First-principles data

Sr2RhMnN [P4/mmm, no. 123] by HSE06 => net magnetic moment μ 0.9 μB per atom
MgMn2Sn2O5 [Cm] by LDA (remark: not the ground state) => net magnetic moment μ 1.0 μB per atom
HfMn2Ni9 [P4/mmm], +1.5% uniaxial strain along [100] by r2SCAN => net magnetic moment μ 0.9 μB per atom
Co2PdPtNi5 [P-1, no. 2], P-1 order with 0% unlike pairs by HSE06 => net magnetic moment μ 1.0 μB per atom
ordered Zr0.5Ti0.5Co [Fm-3m, no. 225], -2.4% biaxial strain in the (111) plane by r2SCAN => net magnetic moment μ 0.5 μB per atom
Ti2NbVO8 [P2/m, no. 10], +0.5% biaxial strain in the (001) plane by PBEsol => net magnetic moment μ 0.2 μB per atom
CoPt6Sn [P4/mmm], +2% biaxial strain in the (001) plane by LDA => net magnetic moment μ 0.4 μB per atom
Na2CaMnP2O8 [P-3m1, no. 164] by HSE06 => net magnetic moment μ 0.4 μB per atom
V4ZrS10 [P-3m1, no. 164], -2% biaxial strain in the (0001) plane by LDA => net magnetic moment μ 0.0 μB per atom
MnV2S6 [C2/m, no. 12] by r²SCAN+D3(BJ) (remark: doubtful) => net magnetic moment μ 0.1 μB per atom
VSn2Pt2S10 [P-3m1] by r²SCAN+rVV10 => net magnetic moment μ 0.1 μB per atom
BaFe2P4O14 [C2/c, no. 15] by HSE06 (remark: not the ground state) => net magnetic moment μ 0.5 μB per atom
Sr2FeMoO6 [P4/mmm, no. 123] by HSE06 (remark: doubtful) => net magnetic moment μ 0.4 μB per atom; vs experiment: Sr2FeMoO6 (tetragonal double perovskite, I4/m): saturation moment per atom = 0.34 μB (ceramic, SQUID magnetometry)
TlFeCl6 [R-3, no. 148], spins 120° spiral by HSE06 => net magnetic moment μ 0.0 μB per atom
CdNiO2 [Pmmm, no. 47] by r2SCAN => net magnetic moment μ 0.0 μB per atom
CrPt2 [Immm, no. 71], on the lattice of NbPt2 by PBEsol => net magnetic moment μ 0.7 μB per atom
NiGaF5 [Immm, no. 71] by r²SCANh => net magnetic moment μ 0.3 μB per atom
A15 V3Ga, spins ferromagnetic by r2SCAN (remark: doubtful) => net magnetic moment μ 0.4 μB per atom
Au2MnSiS3Te [Cm] by HSE06 => net magnetic moment μ 0.6 μB per atom
KMoOsO6 [P312], on the lattice of KCrOsO6 by PBEsol (remark: doubtful: two programs disagree under PBEsol) => net magnetic moment μ 0.3 μB per atom
Cr2HgN [Pmmn, no. 59] by HSE06 => net magnetic moment μ 1.3 μB per atom
HoAl2 [Fd-3m], +3.6% uniaxial strain along [001] by SCAN+rVV10 (remark: not the ground state; doubtful: the cells may differ in a second way, such as a distortion that only some of them made, so their differences needn't come from the stated change) => net magnetic moment μ 1.4 μB per atom; vs experiment: unstrained HoAl2 (Fd-3m): saturation moment per atom = 3.06 μB (single crystal, 4.2 K, magnetization)
L10 CoPt [P4/mmm], spins parallel by PBEsol => net magnetic moment μ 1.1 μB per atom; vs experiment: CoPt (P4/mmm): net moment = 1.2 μB/atom
Y2FeO4 [I4/mmm, no. 139], at 4 GPa by BEEF-vdW => net magnetic moment μ 0.4 μB per atom